MnRh2O4 (space group Fd-3m)
functional: GGA-PBEsol
unit-cell parameter a: 8.540 angstrom
experiment: a = 8.613 Å (spinel)

InSn (space group C2/m, #12)
functional: GGA-PBE
unit-cell parameter a: 6.702 angstrom
unit cell dimension b: 5.632 angstrom
unit-cell edge length c: 6.502 angstrom
crystal density: 6.946 g/cm3
mean nearest-neighbor separation: 3.033 angstrom
∠(a, c) of the conventional cell: 114.5 °

MoReS2Te2 (space group Imm2, #44), Bi-for-Te substitution (next to 1 Mo and 2 Re), 1 in 8
functional: r²SCAN
unit-cell parameter a: 7.138 angstrom
unit cell dimension b: 7.337 angstrom
unit-cell edge length c: 10.29 angstrom
average of the 3 shortest interatomic distances from the doping site: 2.932 angstrom
per-atom volume change ΔV/V0: 1.096 %

As3SbSe3Te3 (space group P1, #1)
functional: GGA-PBEsol
unit-cell parameter a: 3.956 angstrom
unit cell dimension b: 6.907 angstrom
unit-cell edge length c: 9.844 angstrom

BaLiAgGeSe4 (space group I-4, #82), In-for-Ge substitution, 1 in 4
functional: r²SCAN
unit-cell parameter a: 7.109 angstrom
unit-cell edge length c: 8.409 angstrom
average of the 4 shortest interatomic distances from the doping site: 2.565 angstrom
per-atom volume change ΔV/V0: 0.880 %

stannite Cu2ZnGeTe4
functional: r²SCAN
unit-cell parameter a: 6.033 angstrom
unit-cell edge length c: 11.96 angstrom
experiment: a = 5.977, c = 11.883 Å (stannite, 300 K)

Ru3IrNi2Al6 (space group P4mm, #99)
functional: GGA-PBEsol
unit-cell parameter a: 4.156 angstrom
unit-cell edge length c: 8.894 angstrom

V2C (space group P-3m1, #164)
functional: GGA-PBEsol
unit-cell parameter a: 2.859 angstrom
unit-cell edge length c: 4.478 angstrom
crystal density: 5.966 g/cm3
mean nearest-neighbor separation: 2.004 angstrom
closest atom–atom distance: 2.004 angstrom
experiment: a = 2.9, c = 4.587 Å (Mo2C type), density 5.75 g/cm³ (Mo2C type, x-ray)

In4PAsSb2 (space group I-4)
functional: r²SCAN
unit-cell parameter a: 6.321 angstrom
unit-cell edge length c: 12.37 angstrom

WMo3N4 (space group Cm, #8), Sn-for-W substitution (site 1 of 2), 1 in 4
functional: r²SCAN
unit-cell parameter a: 10.08 angstrom
unit cell dimension b: 5.746 angstrom
unit-cell edge length c: 5.673 angstrom
average of the 6 shortest interatomic distances from the doping site: 2.299 angstrom
per-atom volume change ΔV/V0: 1.730 %

Se (space group P3_121, #152), substitutional I impurity, 1 in 27
functional: PBE+D3(BJ)
unit-cell parameter a: 4.062 angstrom
unit-cell edge length c: 5.239 angstrom
average of the 2 shortest interatomic distances from the doping site: 2.819 angstrom
per-atom volume change ΔV/V0: 1.797 %

Cu2InAlO4 (space group P-3m1, #164)
functional: GGA-PBE
unit-cell parameter a: 3.110 angstrom
unit-cell edge length c: 11.67 angstrom
crystal density: 5.654 g/cm3
mean nearest-neighbor separation: 1.920 angstrom
mean Al–neighbor distance (6 nearest neighbors): 2.012 angstrom

In2AsP (space group P-4m2, #115), Si-for-As substitution, 1 in 8
functional: GGA-PBE
unit-cell parameter a: 4.286 angstrom
unit-cell edge length c: 6.075 angstrom
average of the 4 shortest interatomic distances from the doping site: 2.584 angstrom
per-atom volume change ΔV/V0: -0.392 %

Na2AlInSi4O12 (space group C2, #5), Sr-for-Na substitution (site 2 of 2), 1 in 4
functional: GGA-PBE
unit-cell parameter a: 9.864 angstrom
unit cell dimension b: 9.090 angstrom
unit-cell edge length c: 5.402 angstrom
average of the 6 shortest interatomic distances from the doping site: 2.512 angstrom
per-atom volume change ΔV/V0: 3.261 %

ε-Cu3Sn (space group Pmmn)
functional: GGA-PBEsol
unit-cell parameter a: 4.264 angstrom
unit cell dimension b: 5.444 angstrom
unit-cell edge length c: 4.776 angstrom
crystal density: 9.268 g/cm3
mean nearest-neighbor separation: 2.598 angstrom
closest atom–atom distance: 2.566 angstrom
experiment: a = 4.32, b = 5.49, c = 4.74 Å (diffraction, on the paper's own axes), density 8.9 g/cm³ (orthorhombic Cu3Ti type)

CdZn4S4Se (space group Cm, #8)
functional: GGA-PBEsol
unit-cell parameter a: 6.723 angstrom
unit cell dimension b: 3.887 angstrom
unit-cell edge length c: 16.16 angstrom
crystal density: 4.614 g/cm3
mean nearest-neighbor separation: 2.349 angstrom
mean Se–neighbor distance (4 nearest neighbors): 2.420 angstrom

HfZrN2 (space group P-3m1, #164)
functional: LDA
unit-cell parameter a: 3.124 angstrom
unit-cell edge length c: 10.76 angstrom

Cs4AgAu3O4 (space group Fmm2, #42), Pb-for-Au substitution (site 1 of 2), 1 in 9
functional: r²SCAN
unit-cell parameter a: 6.174 angstrom
unit cell dimension b: 14.88 angstrom
unit-cell edge length c: 14.46 angstrom
average of the 2 shortest interatomic distances from the doping site: 2.214 angstrom
per-atom volume change ΔV/V0: 2.450 %

TaNb3O8 (space group Cmmm, #65)
functional: GGA-PBE
unit-cell parameter a: 6.985 angstrom
unit cell dimension b: 7.019 angstrom
unit-cell edge length c: 5.875 angstrom

In3GaP2As2 (space group Pm, #6)
functional: GGA-PBEsol
unit-cell parameter a: 7.195 angstrom
unit cell dimension b: 4.149 angstrom
unit-cell edge length c: 7.219 angstrom

ZrSiO4 (space group Imm2, #44), under -1.5% of biaxial strain in the (110) plane (on the ordered crystal's own axes)
functional: GGA-PBEsol
unit-cell parameter a: 5.742 angstrom
unit cell dimension b: 5.946 angstrom
unit-cell edge length c: 8.120 angstrom

RuNiSi4 (space group P4/mmm, #123)
functional: GGA-PBE
unit-cell parameter a: 3.882 angstrom
unit-cell edge length c: 5.677 angstrom
crystal density: 5.282 g/cm3
mean nearest-neighbor separation: 2.375 angstrom
closest atom–atom distance: 2.360 angstrom

NiAuCu2In2 (space group P3m1, #156)
functional: GGA-PBEsol
unit-cell parameter a: 4.380 angstrom
unit-cell edge length c: 5.411 angstrom
crystal density: 11.31 g/cm3
mean nearest-neighbor separation: 2.618 angstrom
closest atom–atom distance: 2.574 angstrom

YLuF6 (space group P2/m, #10)
functional: GGA-PBEsol
unit-cell parameter a: 4.267 angstrom
unit cell dimension b: 3.861 angstrom
unit-cell edge length c: 6.688 angstrom

ScCoSi (space group Pnma)
functional: GGA-PBE
unit-cell parameter a: 6.444 angstrom
unit cell dimension b: 3.988 angstrom
unit-cell edge length c: 6.835 angstrom
crystal density: 4.990 g/cm3
mean nearest-neighbor separation: 2.458 angstrom
closest atom–atom distance: 2.329 angstrom
experiment: a = 6.401 Å (powder, Guinier X-ray diffraction, on the paper's own axes)

SbGaSe2Te (space group R3m)
functional: PBE+D3(BJ)
unit-cell parameter a: 3.934 angstrom
unit-cell edge length c: 28.04 angstrom
crystal density: 6.323 g/cm3
mean nearest-neighbor separation: 2.761 angstrom
average layer-to-layer distance: 9.346 angstrom

10H-PbI2
functional: r2SCAN+D3(BJ)
unit-cell parameter a: 4.582 angstrom
unit-cell edge length c: 35.44 angstrom
crystal density: 5.939 g/cm3
mean nearest-neighbor separation: 3.242 angstrom
average layer-to-layer distance: 7.089 angstrom
experiment: PbI2 (hexagonal, P-3m1): density 6160 kg/m³, or 6.16 g/cm³ (298 K)

LaGaTe3 (space group P3m1, #156)
functional: PBE+D3(BJ)
unit-cell parameter a: 4.412 angstrom
unit-cell edge length c: 10.23 angstrom

SrAl4O7 (space group C2/c)
functional: GGA-PBEsol
unit-cell parameter a: 13.09 angstrom
unit cell dimension b: 9.050 angstrom
unit-cell edge length c: 5.549 angstrom
experiment: a = 13.039, b = 9.011, c = 5.536 Å (crystal structure refinement, on the paper's own axes)

NaSrAs (space group P-62m)
functional: GGA-PBEsol
unit-cell parameter a: 7.777 angstrom
unit-cell edge length c: 4.556 angstrom
experiment: a = 7.829, c = 4.585 Å (diffraction)

ScMg2 (space group I4_1/amd, #141)
functional: GGA-PBE
unit-cell parameter a: 4.909 angstrom
unit-cell edge length c: 22.89 angstrom

TiB (space group Pnma)
functional: LDA
unit-cell parameter a: 6.010 angstrom
unit cell dimension b: 3.009 angstrom
unit-cell edge length c: 4.492 angstrom
crystal density: 4.798 g/cm3
mean nearest-neighbor separation: 2.052 angstrom
closest atom–atom distance: 1.787 angstrom
experiment: a = 6.14, c = 4.57 Å (polycrystal, Debye-Scherrer X-ray powder diffraction, on the paper's own axes), density 4.565 g/cm³ (X-ray density)